Computed values

CaSnO<sub>3</sub> (space group R3c) / DFT-r2SCAN / calculated band gap 3.0 eV [experimental value: CaSnO3 (Pnma): band gap = 4.4 eV (powder, diffuse reflectance)]
RbSnF3 (space group R3c) / DD-r²SCANH with spin-orbit coupling / calculated band gap 7.0 eV